optB88-vdW run on ordered Ta₀.₅Nb₀.₅Mo₄ [P-1] (remark: doubtful: it includes the strain energy of another functional's geometry) finished: E_mix (ref. TaMo₄ and NbMo₄, both I4/m) = 0.317 meV atom⁻¹
PBEsol run on Ti₃N [Cmmm], constrained to the Ti₃O lattice (remark: without LO-TO splitting) finished: highest Γ-point phonon frequency = 721 1/cm
r2SCAN+SOC run on BaAlCuAs2 [I-4m2] finished: electronic density of states near the Fermi level (within about 0.2 eV) = 0.039 states/eV per atom
r2SCAN run on ordered Mg₀.₅Cd₀.₂₅Zn₀.₂₅Se [Cm], under biaxial strain of -1.6% in the (001) plane finished: atomic volume = 25.6 Å^3/atom
r2SCAN+SOC run on VAu₃ [P4/nmm] finished: atomic volume = 16.4 Å^3/atom
rVV10 run on Na₂CN₂ [C2/m] finished: calculated smallest valence-to-conduction band gap at the same k-point = 2.877 eV
PBEsol run on wolframite InTaO₄, under biaxial strain of -0.5% in the (001) plane finished: atomic volume = 12.0 Å^3/atom [experiment: unstrained InTaO4 (P2/c): volume = 11.98 Å³/atom (diffraction)]
r2SCAN run on H₂P₂ZrO₆ [P-3] (remark: doubtful: it includes the strain energy of another functional's geometry) finished: ΔHf = -2.27 eV per atom
r2SCAN+D4 run on ordered Cd₀.₄Zn₀.₆S₀.₈Se₀.₂ [I-4m2] finished: calculated smallest valence-to-conduction band gap at the same k-point = 1.797 eV
PBEsol run on SnGe9 [I-4m2] finished: incompressibility = 63 GPa
r2SCAN run on Hf₃GeO₈ [Pmmm] finished: lowest q = 0 optical phonon frequency ν_opt (minus sign if imaginary) = 57.75 1/cm, directionally averaged lattice thermal conductivity κL at 300 K = 10.90 W/m-K, lattice thermal conductivity (κxx + κyy + κzz)/3 at 300 K with one isotope per element = 10.95 W/m-K
r2SCAN+rVV10 run on Be3MgSeTe3 [R3m] finished: ΔHf = -0.61 eV per atom
OFR2 run on ReRhCoSi [F-43m] finished: atomic volume = 12.9 Å^3/atom
PBEsol run on ZrTi3N4O2 [Amm2] (remark: doubtful: it relaxed to a cell whose proportions differ from the given one's by over 8%) finished: atomic volume = 14.8 Å^3/atom
PBEsol run on Ta₂WN₃ [R32] finished: polycrystalline longitudinal elastic wave velocity vl = 6.568 km/s, vt (polycrystal) = 3.759 km/s, Debye temperature derived from elastic moduli = 569.2 K
PBEsol run on CuSbAs2 [I-42d] finished: incompressibility = 68 GPa
r2SCAN run on VMoSi₂C₄ [P3m1] finished: ΔHf = -0.02 eV per atom
SCAN+rVV10 run on SrAg₄Sb₂ [R-3m], uniaxial strain ∥ [11-20]: +3% finished: electronic density of states near the Fermi level (within about 0.2 eV) = 0.126 states/eV per atom
r2SCAN+rVV10 run on Y₂Rh₂In [Immm] finished: atomic volume = 21.0 Å^3/atom
rVV10 run on HfPtSSe₃ [P3m1], at p = 6 GPa (remark: without LO-TO splitting) finished: highest Γ-point phonon frequency = 300 1/cm
PET-OMat-S (machine-learned potential) run on W₂IrNiCu₂Al₂ [P-4m2] (remark: doubtful: it relaxed to a cell whose proportions differ from the given one's by over 8%) finished: ΔHf = -0.02 eV per atom
HSE06 run on CsNa₂RhCl₆ [R-3] finished: calculated smallest valence-to-conduction band gap at the same k-point = 3.751 eV
PET-OMAD-S (machine-learned potential) run on YNbN₂ [P6₃/mmc], under biaxial strain of +4.5% in the (0001) plane finished: strain energy per atom = 68.77 meV atom⁻¹, average in-plane stress (tensile positive) = 19.35 GPa
LDA+SOC run on AuIn₂AsTe₂ [I-4m2] finished: lowest q = 0 optical phonon frequency ν_opt (minus sign if imaginary) = 24.42 1/cm
LDA run on LuZn₂SbSO₅ [P1] finished: reciprocal of the direction-averaged inverse hole effective mass = 0.981 mₑ
r2SCAN run on ScInNb₂S₈ [P2] finished: ΔHf = -1.12 eV per atom
MACE-MPA-0 (machine-learned potential) run on Mg₂Zr₂Cd [I4/mmm], constrained to the Mg₂Zr₂Zn lattice (remark: without LO-TO splitting) finished: highest Γ-point phonon frequency = 254 1/cm
r2SCAN run on Zr₄FeNi [P4/mmm] finished: lowest q = 0 optical phonon frequency ν_opt (minus sign if imaginary) = 46.06 1/cm
r2SCAN run on Sr₂Pd [Fm-3m] finished: incompressibility = 29 GPa
HSE06 run on monoclinic ZrO2 [P21/c] finished: calculated smallest valence-to-conduction band gap at the same k-point = 5.227 eV [experiment: smallest direct gap = 5.3 eV (monoclinic, electron energy loss spectroscopy)]
PET-OMat-S (machine-learned potential) run on ScHf₄N₄ [I4/m] finished: shear modulus (VRH average) = 125.3 GPa, E_Hill = 310.4 GPa, elastic modulus C11 = 350.0 GPa, elastic modulus C12 = 122.9 GPa, elastic modulus C13 = 97.50 GPa, elastic modulus C33 = 454.5 GPa
r2SCAN run on In3BP3As [R3m] finished: lowest q = 0 optical phonon frequency ν_opt (minus sign if imaginary) = 39.50 1/cm